According to DFT-LDA, W3Si (space group Pm-3n) (on the lattice of Cr3Si) has a density of electronic states g(E) within roughly 0.2 eV on either side of the Fermi level of 0.313 states/eV per atom.
According to SevenNet-0 (machine-learned potential), vacancy-ordered double perovskite cesium tin(IV) chloride (+0.5% biaxial strain in the (001) plane) has a volume per atom of 34.9 Å³/atom. Experiment gives unstrained Cs2SnCl6 (Fm-3m) a volume of 30.77 Å³/atom (diffraction).